Calculations on SnAlBa3F5 (R-3m) with r2SCAN meta-GGA yield an average volume per atom of 22.2 Å3/atom.
Calculations on PdZr2H2 (I4/mmm) with DFT (PBE) yield an average volume per atom of 13.0 Å3/atom.
Calculations on Ca2InN (Cmcm) with r²SCAN+rVV10 yield an average volume per atom of 21.6 Å3/atom. Experimentally, it has a volume of 22.16 Å³/atom (diffraction).
With r²SCAN+rVV10, we obtain for AgInS2 (silver indium sulfide) (Pna2_1) an average volume per atom of 24.3 Å3/atom. Experiment gives AgInS2 (Pna21) a volume of 24.22 Å³/atom (diffraction).
Calculations on Pd2HfMg2 (I4/mmm) with r2SCAN meta-GGA yield an average volume per atom of 17.9 Å3/atom.
Calculations on ZnTi2N MAX phase with r2SCAN meta-GGA yield an average volume per atom of 13.0 Å3/atom.
Calculations on Ni2KAs2 (I4/mmm) with r2SCAN meta-GGA yield an average volume per atom of 20.1 Å3/atom.
With r2SCAN meta-GGA, we obtain for LaPt2Ge (Cmcm) an average volume per atom of 20.7 Å3/atom.
Calculations on NiBaGe (Pnma) with r2SCAN meta-GGA yield an average volume per atom of 26.3 Å3/atom. In experiments on it, the volume is 25.03 Å³/atom (293 K, diffraction).
Calculations on IrSc3 (Pm-3m) with DFT (PBE) yield an average volume per atom of 19.7 Å3/atom.
With HSE06 hybrid DFT, we obtain for hexagonal delafossite copper scandium oxide an average volume per atom of 12.8 Å3/atom. In the lab, it shows a volume of 12.78 Å³/atom (11 K, diffraction).
Calculations on PbFCl-type NpOCl with r2SCAN meta-GGA yield an average volume per atom of 18.5 Å3/atom.
Calculations on GaLi3O3 (P-31m) with r2SCAN meta-GGA yield an average volume per atom of 8.7 Å3/atom.
Calculations on Mg4NaRb3H12 (Im-3m) with r2SCAN meta-GGA yield an average volume per atom of 13.1 Å3/atom.
Calculations on NaSiBO4 (I-4) with r2SCAN meta-GGA yield an average volume per atom of 10.7 Å3/atom. In experiments on NaSiBO4 (P63), the volume is 10.25 Å³/atom (diffraction).
With r2SCAN meta-GGA, we obtain for Ti4ZrTe4 (I4/m) an average volume per atom of 22.4 Å3/atom.
With r2SCAN meta-GGA, we obtain for KAuF6 (potassium hexafluoroaurate) (R-3) an average volume per atom of 14.6 Å3/atom. When KAuF6 (R-3m) is measured, the volume is 14.83 Å³/atom (diffraction).
With r2SCAN meta-GGA, we obtain for ZnSnF6 (zinc hexafluorostannate) (R-3) an average volume per atom of 13.3 Å3/atom. Measurements on ZnSnF6 (R-3) find a volume of 13.55 Å³/atom (diffraction).
Calculations on Sr2TiSiO6 (Fm-3m) with r²SCAN+rVV10 yield an average volume per atom of 10.7 Å3/atom.
Calculations on RhTiSr (P4/nmm) with r2SCAN meta-GGA yield an average volume per atom of 26.4 Å3/atom.
Calculations on Na2HfCl6 (sodium hexachlorohafnate) (C2/m) with r²SCAN+rVV10 yield an average volume per atom of 25.1 Å3/atom.
With r2SCAN meta-GGA, we obtain for HfTe3O8 (Ia-3) an average volume per atom of 15.2 Å3/atom. When it is measured, the volume is 14.99 Å³/atom (diffraction).
With r²SCAN+rVV10, we obtain for AcInI (R-3m) an average volume per atom of 39.1 Å3/atom.
Calculations on CsZnCl3 (P63/mmc) with r²SCAN+rVV10 yield an average volume per atom of 26.6 Å3/atom.
Calculations on Rh3Ti6Y (P4/nmm) with r2SCAN meta-GGA yield an average volume per atom of 17.1 Å3/atom.
Calculations on Ti4YNd3O14 (R-3m) with r2SCAN meta-GGA yield an average volume per atom of 12.3 Å3/atom.
With r2SCAN meta-GGA, we obtain for Ag2Au3S5 (C2/m) an average volume per atom of 21.5 Å3/atom.
Calculations on KLiO2 (P63/mmc) with r2SCAN meta-GGA yield an average volume per atom of 12.7 Å3/atom.
With r²SCAN+rVV10, we obtain for InIr2P2 (I4/mmm) an average volume per atom of 19.5 Å3/atom.
Calculations on SiO2 (silica) (C2/m) with r²SCAN+rVV10 yield an average volume per atom of 17.5 Å3/atom. Experiment gives SiO2 (P3221) a volume of 12.54 Å³/atom (diffraction).
With DFT (PBEsol), we obtain for Hf2N2Po (P6_3/mmc) an average volume per atom of 16.7 Å3/atom.
With r²SCAN+rVV10, we obtain for InSnAsO6 (P312) an average volume per atom of 11.3 Å3/atom.